Computed values

Li₂MoO₃ (lithium molybdate(IV)) (P-1) by r2SCAN+U+rVV10 => theoretical band gap 1.15 eV
LiGeIrO₄ (Imma), start: r²SCAN by GW (G0W0 from r2SCAN) => theoretical band gap 4.06 eV
La₄Ge₃ (I-43d) by HSE06 hybrid DFT => theoretical band gap 0.00 eV
ringwoodite (magnesium orthosilicate) by GW (G0W0 from r2SCAN) => theoretical band gap 8.65 eV [measured: Mg2SiO4 (forsterite, Pnma): band gap 7.8 eV]
tetragonal potassium hexabromotellurate by r2SCAN+rVV10 => theoretical band gap 2.29 eV [measured: K2TeBr6 (P21/c): optical gap 2.17 eV (optical)]
Co₃V₃O₈ (Imm2) by r2SCAN meta-GGA => theoretical band gap 0.00 eV
NaBa₂Ta₃O₁₀ (I-4m2) by r2SCAN+rVV10 => theoretical band gap 2.39 eV
cubic boron nitride by r2SCAN meta-GGA => theoretical band gap 4.98 eV [measured: band gap 6.3 eV (zincblende, single crystal, indirect, band edge emission)]
Li₄VO₄F (Cc) by HSE06 hybrid DFT => theoretical band gap 5.82 eV
NiSnO₂(OH)₂ (P2₁) by DFT-LDA => theoretical band gap 0.59 eV
TlScAlF₇ (P2₁) by HSE06 hybrid DFT => theoretical band gap 5.57 eV
AlB2-type chromium diboride by DFT (PBE) => theoretical band gap 0.00 eV [measured: band gap 0 eV (a metal, no gap)]